Compound; Symmetry; System; Method; Remark; Result; expt.
CoAl2; I4/mmm; -; EAM (force field); without LO-TO splitting; maximum zone-center phonon frequency (no LO-TO splitting) 286 cm⁻¹; -
cubic strontium titanium oxide; -; -1% uniaxial strain along [001]; PET-OMAD-S (machine-learned potential); without LO-TO splitting; maximum zone-center phonon frequency (no LO-TO splitting) 538 cm⁻¹; unstrained SrTiO3 (cubic perovskite, Pm-3m): highest zone-centre phonon 546 cm⁻¹ (earlier experimental reports)
tantalum(V) oxide; Pmm2; -; HSEsol; -; computed lowest direct band-gap energy E_dir 4.050 eV; Ta2O5 (Amm2): band gap 4.0 eV (powder, diffuse reflectance)
ordered Ga0.75Al0.25P; P3m1; -; HSE06@PBE; -; computed lowest direct band-gap energy E_dir 2.255 eV; -
ordered AlAs0.5Sb0.5; P3m1; -; PBE+D3(BJ); -; bulk modulus K 60 GPa; -
Ru2Mo2CN3; P3m1; -; PET-MAD-S 1.6 (machine-learned potential); -; volume 11 Å³ per atom; -
NbTiSr2O6; P4/mmm; +0.8% biaxial strain in the (100) plane; LAK; -; density of states within about 0.2 eV of the Fermi energy 0.230 states/eV per atom; -
MnLa2Ba2O6; I4/mmm; -1.5% uniaxial strain along [110]; DFT-PBEsol; doubtful; "density of states within about 0.4 eV of the Fermi energy 0.205 states/eV per atom; degree of spin polarisation around EF -38.93 %"; -
ordered W0.5Mo0.5PBr; P-6m2; -; WC; doubtful: it includes the strain energy of another functional's geometry; formation enthalpy 0.0 eV/atom; -
Bi4Sn; I4/mmm; -; DFT-PBE; -; computed bandgap energy 0.0 eV; -
Cu3Au-type Pt3Mn; -; -; r2SCAN+rVV10; -; "degree of spin polarisation around EF 17.24 %; maximum local spin moment 4.041 Bohr magnetons"; ordered moment 3.64 μB (Cu3Au type, for Mn)
nickel; -; -; DFT-PBE; -; volume 11 Å³ per atom; volume 10.94 Å³/atom (293 K, diffraction)
Sc2Se2Te; R3m; -; GW (G₀W₀@PBEsol); -; computed lowest direct band-gap energy E_dir 1.821 eV; -
ordered Rb1.5K1.5AuO; P-4m2; -2.4% uniaxial strain along [110]; SevenNet-l3i5 (machine-learned potential); -; "strain energy per atom 1.391 meV/atom; axial stress under uniaxial loading (tensile positive) -0.564 GPa"; -
Sn6Cu5Co; P-3m1; -; PET-OMat-S (machine-learned potential); -; volume 19 Å³ per atom; -
YAuTe2; R3m; -; WC; doubtful; density of states within about 0.2 eV of the Fermi energy 0.285 states/eV per atom; -